[r2SCAN+U+rVV10] CuHgO2 (C2/m): volume per atom = 13.1 Å³ per atom
[r2SCAN+rVV10] NiAs-type CrTe (P63/mmc): volume per atom = 23.4 Å³ per atom; vs observed: volume 21.31 Å³/atom (diffraction)
[r2SCAN] Ir2Si3S3 (R-3, no. 148): volume per atom = 17.0 Å³ per atom
[PBEsol] Sc2ZrFe3Ge3 (Pnma): volume per atom = 15.0 Å³ per atom
[r2SCAN+U] NiYBaO4 (Pnma, no. 62): volume per atom = 13.2 Å³ per atom
[r2SCAN] rock-salt TmSb: volume per atom = 28.5 Å³ per atom; vs observed: volume 28.14 Å³/atom (diffraction)
[r2SCAN+rVV10] InThMo2N5 (R3): volume per atom = 13.2 Å³ per atom
[r2SCAN+U] HfNi2BaO6 (Pmm2, no. 25): volume per atom = 12.2 Å³ per atom